How well do first-principles methods describe Rb6Ba4Cu12Se13 (Im-3)?

Volume: measured: 25.77 Å³/atom (273 K, diffraction) | calculated: r²SCAN+rVV10 25.07 Å³/atom